- (010) monoclinic KO3Cl surface, 8.4 Å thick layer: HSE06@PBE ionisation energy 7.71 eV
- RbBH4, (001) slab, roughly 10 angstroms thick, using the ordered phase's crystallographic axes: DFT-PBE ionisation energy 6.54 eV
- AlBN2 in Cm, (010) surface, 5.4 Å film: HSE06@PBE ionisation energy 5.93 eV
- (11-20) SrLa surface in P-6m2, 5.8 Å thick layer: optB88-vdW work function φ 1.63 eV
- SrCaIr3O8 in R3m, N substituting for O (site 3 of 4), 1 in 16: DFT-PBEsol lattice parameter a 6.276 Å, c lattice constant 15.24 Å, ⟨d⟩ from the doped site to its 2 NNs 1.847 Å, change in cell volume per atom 0.244 %
- (11-20) K4PtPd surface in R-3m, 8.0 Å thick layer: DFT-PBEsol average distance from each atom to its closest neighbor 3.182 Å, height difference between the highest and lowest nuclei in the film 5.364 Å, minimum nearest-neighbour distance 3.152 Å
- HfVO4 in P2_1: PBEsol+U maximum spin magnetic moment on a single atom 1.034 μ_B
- TaMo in Cmmm, Mn substituting for Mo, 25% Mn: optB88-vdW density of states within about 0.4 eV of the Fermi energy 0.712 states/eV per atom
- AsSbSTe2 in R3m: DFT (LDA) calculated VBM–CBM gap 0.32 eV
- ordered Ga0.5Al0.5P0.75As0.25 in Cm: DFT-PBE ΔH_f -0.50 eV atom⁻¹
- wurtzite CdSe: bond-order (force field) atomic volume 27.6 Å3/atom [observed: volume 28.05 Å³/atom (diffraction)]
- YGa2, (11-20) slab, roughly 13 Å in thickness, outermost Ga sites occupied by Si: WC work function φ 4.10 eV
- ZrSnSe4 in P2/m, sheet, 1 layer: vdW-DF-cx work function φ 5.88 eV
- InGaAs2 in P3m1: DFT-PBE lattice parameter a 4.213 Å, c lattice constant 6.956 Å
- (11-20) theta-TaN surface in P-6m2, 7.3 Å thick layer: DFT-r2SCAN density of states within about 0.2 eV of the Fermi energy 0.485 states/eV per atom
- AuGa2, (111) film, about 14 Å thick: r2SCAN+rVV10 work function φ 4.40 eV
- (001) eta-AuSn4 surface in Ccce, 6.6 Å thick layer: r2SCAN+rVV10 calculated VBM–CBM gap 0.00 eV
- Hf2SnGeO8 in Cmmm, neutral O vacancy (next to 1 Ge and 2 Hf), 24-atom cell: DFT-PBE calculated max. energy gap near E_F 1.801 eV, calculated gap between the highest occupied and lowest unoccupied levels 1.801 eV
- (11-20) Hg2PBr surface in R3m, 6.5 Å thick layer: PET-OMat-S (machine-learned potential) surface energy σ 0.04 J m-2
- HfWCN in P3m1: DFT-PBEsol atomic volume 11.0 Å3/atom
- (100) ZrO2 surface in P4_2/nmc, 9.0 Å thick layer: DFT-PBEsol average distance from each atom to its closest neighbor 2.056 Å, height difference between the highest and lowest nuclei in the film 7.307 Å, minimum nearest-neighbour distance 2.015 Å
- CaCdBr4 in P2/m, two-dimensional crystal, 3-layer slab: PET-OMat-S+D3(BJ) (machine-learned potential) cleaving energy 0.20 J m-2
- Ni3Pb2S2 in R-3m, neutral vacancy on the lead sublattice (VPb) (8-fold site), supercell size: 28 atoms: DFT-r2SCAN (remark: doubtful: the moment doesn't fit the electron count, so bands are partly filled on this k-mesh) total magnetization of the cell 3.112 μ_B, maximum spin magnetic moment on a single atom 0.311 μ_B
- ordered In0.25Al0.75N in P3m1, silicon replacing aluminum (SiAl) (site 1 of 3), with 8.33% silicon: DFT-PBE (remark: doubtful) total magnetization of the cell 0.122 μ_B, maximum spin magnetic moment on a single atom 0.008 μ_B
- (001) W3Mo4 surface in C2/m, 10.5 Å thick layer: DFT-PBE density of states within about 0.2 eV of the Fermi energy 0.866 states/eV per atom
- TaW2 in P-3m1: PET-MAD-S 1.6 (machine-learned potential) atomic volume 16.5 Å3/atom
- Cu2HgSnS4 in I-42m, neutral Sn vacancy, 32-atom cell: SCAN (remark: doubtful: the moment doesn't fit the electron count, so bands are partly filled on this k-mesh) total magnetization of the cell 0.997 μ_B, maximum spin magnetic moment on a single atom 0.061 μ_B
- ordered Hf0.8Zr0.2N in I4/m, neutral vacancy on the nitrogen sublattice (VN) (next to 5 Hf and 1 Zr), supercell size: 30 atoms: DFT-r2SCAN average displacement of first-nearest-neighbor atoms away from the defect site 0.012 Å, maximum host-atom displacement 0.044 Å
- A-La2O3, neutral interstitial copper atom (Cu(i)), supercell size: 30 atoms: DFT-PBE calculated max. energy gap near E_F 2.209 eV, calculated gap between the highest occupied and lowest unoccupied levels 0.000 eV [observed: undoped La2O3 (P-3m1): band gap 6.0 eV]
- MoS2, two-dimensional crystal, at an in-plane biaxial strain of -2.4%: DFT-HSE06 E_vac − E_CBM 3.85 eV
- PtPdGeSi in Pmn21: PET-MAD-S 1.6 (machine-learned potential) bulk modulus 149 GPa
- CoAuSb4 in P2/m: DFT-PBEsol lattice parameter a 5.347 Å, lattice constant b 3.928 Å, c lattice constant 6.443 Å, ρ_calc 9.118 g/cm³, average distance from each atom to its closest neighbor 2.533 Å, β (conventional cell) 90.11 °